Simulation summary

According to r2SCAN, LiF [Fm-3m] (+1.5% uniaxial strain along [001]) has a harmonic average of the effective mass of holes over crystal directions of 2.265 m0, a strain energy per atom of 0.491 meV/atom and a σ (uniaxial, tension positive) of 1.720 GPa.
According to PBE, rock salt LiI has an average volume per atom of 27.3 A^3/atom. As measured, it has a volume of 27.00 Å³/atom (diffraction).
According to r2SCAN, TaCo₃ [Pm-3m] (on the lattice of TaIr3) has a net spin moment of 0.93 μB per atom.
According to AM05, Ir₃Si [Pm-3m] has a density of states within about 0.2 eV of the Fermi energy of 0.934 states/eV per atom and an average Fermi velocity of 3.000 10⁵ m/s.